With revPBE, we obtain for orthorhombic Ba4Ru3O10 (Cmce, No. 64) a local spin moment on Ru of 0.87 μB. When it is measured, the ordered moment is 1 μB (for Ru, neutron powder diffraction).